| Formula | Space group | Case | Theory | Remark | Result | experiment |
|---|---|---|---|---|---|---|
| Ta$_{2}$PtNiCu$_{2}$Al$_{2}$ | P$\bar{4}$m2, #115 | - | rVV10 | - | density of states within about 0.2 eV of the Fermi energy 0.461 states/eV per atom | - |
| Co$_{6}$Fe$_{3}$Al$_{2}$In | Immm, #71 | uniaxially strained by -1.5% along [100] | DFT (r2SCAN) | - | atomic volume 11.8 Å^3/atom | - |
| Mg2Sc2O5 | P63/mmc | -3% uniaxial strain along [1-100] | r2SCANh | - | calculated direct gap E$_{g}$,dir 4.815 eV | - |
| monoclinic Cu$_{2}$SiS$_{3}$ | Cc, #9 | (001) biaxial strain, ε$_{∥}$ = +3%, ε$_{⊥}$ = 0 | hybrid DFT (HSE06) | - | calculated band gap E$_{g}$ 2.36 eV | unstrained Cu2SiS3 (Cc): band gap = 2.56 eV (powder) |
| SrGe2I6 | C2/m | - | rev-vdW-DF2 | doubtful: two programs disagree under rev-vdW-DF2 | direction-averaged hole mass m$_{h}$ (harmonic mean) 1.103 m_0 | - |
| Sn$_{2}$SiGeO$_{8}$ | I$\bar{4}$m2, #119 | - | DSH | - | calculated band gap E$_{g}$ 4.67 eV | - |
| Pt4Te | P-421c | on the lattice of Pt4Se | DFT (r2SCAN) | doubtful: the average over energy may be far from the value at the Fermi level itself, and can even change the other way | density of states within about 0.2 eV of the Fermi energy 0.372 states/eV per atom | - |
| LiAgAl$_{2}$Sn$_{2}$Se$_{8}$ | Imm2, #44 | +1.5% [001] uniaxial strain, lateral dimensions fixed | hybrid DFT (HSE06) | - | calculated band gap E$_{g}$ 0.80 eV | - |
| YRhZn4 | F-43m | - | DFT (r2SCAN) | - | direction-averaged hole mass m$_{h}$ (harmonic mean) 0.140 m_0; median of the energy distribution of optical transitions 2.187 eV | - |
| YZn$_{2}$AlGa | Pma2, #28 | - | PET-OMat-S (machine-learned potential) | - | atomic volume 18.5 Å^3/atom | - |
| Pd$_{2}$Pt$_{7}$AuAg | Cm, #8 | (010) in-plane biaxial strain of +0.5% | r2SCAN-L | - | density of states within about 0.4 eV of the Fermi energy 1.284 states/eV per atom | - |
| TaHf$_{7}$N$_{4}$ | P3m1, #156 | (0001) in-plane biaxial strain of -1.6% | DFT (r2SCAN) | - | density of states within about 0.4 eV of the Fermi energy 0.518 states/eV per atom; E$_{strain}$ 10.99 meV atom⁻¹; mean in-plane stress σ$_{∥}$ (positive = tensile) -7.289 GPa | - |
| PbSiGe2 | Pmm2 | -0.75% biaxial strain in the (001) plane | DFT (r2SCAN) | - | density of states within about 0.2 eV of the Fermi energy 0.071 states/eV per atom; E$_{strain}$ 0.992 meV atom⁻¹; mean in-plane stress σ$_{∥}$ (positive = tensile) -0.794 GPa | - |
| MnFePd$_{2}$Ni$_{4}$ | P4/mmm, #123 | (001) in-plane biaxial strain of +1% | optB88-vdW | - | calculated band gap E$_{g}$ 0.00 eV | - |
| RbCrTeO$_{6}$ | P312, #149 | at 10 gigapascals | r2SCAN+SOC | - | net spin moment 0.11 Bohr magnetons per atom | - |
| Y$_{4}$AuZn | P4/mmm, #123 | (001) in-plane biaxial strain of +2.4% | DFT (r2SCAN) | - | relative change in the (001) interplanar spacing -2.558 % | - |
| Pd$_{3}$Al | I4/mmm, #139 | - | DFT-PBEsol | - | lowest optical phonon frequency at Γ (imaginary shown as negative) 134.1 cm⁻¹; reflectance R at λ = 589 nm 61.20 %; RI at 589 nm 2.908; Im(ñ) at 589 nm 3.835; Im(ñ) at 193 nm 1.470 | - |
| Ge$_{8}$S$_{3}$Se$_{4}$Te | P4/mmm, #123 | - | DFT (LDA) | - | atomic volume 21.3 Å^3/atom | - |
| CsTiI$_{3}$ | P6$_{3}$/mmc, #194 | (10$\bar{1}$0) in-plane biaxial strain of +2% | DFT (r2SCAN) | - | net spin moment 0.40 Bohr magnetons per atom | - |
| B$_{4}$NPAs$_{2}$ | P$\bar{4}$m2, #115 | - | AM05 | - | atomic volume 11.0 Å^3/atom | - |
| Ag$_{2}$SiSSe$_{2}$ | Cmc2$_{1}$, #36 | - | PET-OMAD-S (machine-learned potential) | - | atomic volume 22.5 Å^3/atom | - |
| Rb2CuNiCl6 | P-3m1 | - | HSE12s | - | maximum atom-resolved spin moment 1.726 μB | - |
| KScRu$_{2}$O$_{6}$ | P4/mmm, #123 | at 3 gigapascals | DFT (r2SCAN) | - | relative change in volume ΔV/V$_{0}$ -1.474 % | - |
| W3Pt | Pm-3n | on the lattice of Nb3Pt | MACE-MPA-0 (machine-learned potential) | - | aggregate compressional wave velocity V$_{P}$ 3.329 km s⁻¹; polycrystalline transverse sound velocity 1.519 km s⁻¹; Debye temperature derived from elastic moduli 196.3 K | - |